Calculated properties

With r2SCAN+D3(BJ), we obtain for zinc-blende ZnS an average volume per atom of 19 Å3/atom. Experiment gives it a volume of 20.51 Å³/atom (diffraction).